Simulation summary

Formula & Space group & System & Theory & Remark & Result & lab value \\
\hline
9R Li & - & - & DFT-PBEsol & - & elastic Debye temperature 348.1 K & Li (Im-3m): Debye temperature 344 K (calorimetric, limit T to 0 K) \\
TaRhCu$_{4}$ & F$\bar{4}$3m & - & DFT-PBEsol & - & bulk modulus 221 GPa & - \\
BaPtTeS$_{6}$ & P312 & - & DFT-PBEsol & - & lowest optical phonon at the zone centre (negative if imaginary) 57.08 cm⁻¹ & - \\
BaZrSn2O7 & C2 & - & SevenNet-0 (machine-learned potential) & without LO-TO splitting & highest zone-center phonon frequency 736 cm⁻¹ & - \\
HgMnTe$_{2}$ & P3m1 & in the HgZnTe$_{2}$ lattice & DFT-PBEsol & - & net magnetic moment 1.2 μB per atom & - \\
Ti3TaAl2N2 & P-3m1 & -1.5% uniaxial strain along [11-20], other dimensions held & PET-MAD-S 1.6 (machine-learned potential) & - & energy relative to the unstrained cell 2.719 meV/atom; uniaxial stress, positive in tension -4.318 GPa & - \\
ordered Hg$_{0.2}$Mg$_{0.8}$Se$_{0.4}$Te$_{0.6}$ & R3m & - & DFT-PBEsol & - & hole mass (harmonic mean over directions) 0.229 m_e & - \\
MgV$_{2}$O$_{2}$F$_{8}$ & C2/m & +1% (001) biaxial strain & HSE06+D3 & - & lattice constant a 8.607 Å; lattice constant b 6.474 Å; lattice constant c 7.602 Å; density 2.735 g/cm³; mean distance to the nearest neighbour 1.753 Å; shortest distance from O to its first shell of neighbours 1.544 Å & - \\
InSc$_{2}$Al$_{4}$N$_{7}$ & R3m & in the InGa$_{2}$Al$_{4}$N$_{7}$ lattice & DFT-r2SCAN & - & mean distance to the nearest neighbour 1.895 Å; mean distance from the Sc site to its 4 nearest neighbours 2.016 Å & - \\
Sn3S & Pmm2 & +2% biaxial strain in the (001) plane & DFT-r2SCAN & - & volume 28 Å³ per atom & - \\
Rb$_{3}$Cs$_{3}$Cd$_{6}$AsP$_{5}$ & P31m & under uniaxial strain of -0.75% in the [1$\bar{1}$00] direction & revPBE0 & - & calculated band gap 1.5 eV & - \\
BaTiSe$_{3}$ & P6$_{3}$/mmc & under uniaxial strain of -1% in the [0001] direction & rMS-RPBEl & doubtful & density of states within about 0.2 eV of the Fermi level 0.319 states/eV per atom & - \\
Mo3S2Se4 & Cm & +0.75% biaxial strain in the (001) plane & HSE06+D3(BJ) & - & calculated smallest direct gap 1.969 eV & - \\
Ba$_{3}$TiO$_{5}$ & P$\bar{4}$3m & - & DFT-HSE06 & - & density 5.103 g/cm³; mean distance to the nearest neighbour 2.214 Å; lattice constant a 5.601 Å; mean distance from the Ti site to its 4 nearest neighbours 1.810 Å & - \\
C$_{2}$F$_{6}$Hg$_{2}$O$_{6}$S$_{2}$ & P$\bar{1}$ & - & SevenNet-0+D3(BJ) (machine-learned potential) & - & volume 15 Å³ per atom & volume 15.53 Å³/atom (diffraction) \\
MgHgZn2TeSe3 & Cm & Cm order with 50% unlike pairs & PET-OMAD-S+D3(BJ) (machine-learned potential) & - & volume 25 Å³ per atom & - \\
EuFCl & P4/nmm & under uniaxial strain of +2% in the [001] direction & DFT-r2SCAN & - & mean electron effective mass 0.71 electron masses & - \\
SnSb$_{2}$O$_{6}$ & C2/c & -2.4% (001) biaxial strain, out-of-plane dimension fixed & M06-SX & - & calculated band gap 0.8 eV & - \\
VWMoMn & P4$_{2}$/mmc & under uniaxial strain of -0.5% in the [001] direction & DFT-PBEsol & - & volume 14 Å³ per atom & - \\
CsCuBr$_{3}$ & I4/mmm & - & DFT-PBEsol & - & formation energy -1.1 eV per atom & - \\
La$_{2}$Cu$_{2}$Se$_{5}$ & P4$_{2}$/m & - & DFT-HSE06 & - & volume 25 Å³ per atom & - \\
Ge$_{2}$SnCl$_{7}$F & Cm & - & DFT (LDA) & doubtful: it includes the strain energy of another functional's geometry & formation energy -1.2 eV per atom & - \\
LaYO3 & R-3 & +1.5% biaxial strain in the (11-20) plane & PET-MAD-S 1.6 (machine-learned potential) & - & volume 16 Å³ per atom & - \\
LuCuO2 & R-3m & - & TPSS & doubtful & hole mass (harmonic mean over directions) 1.788 m_e & - \\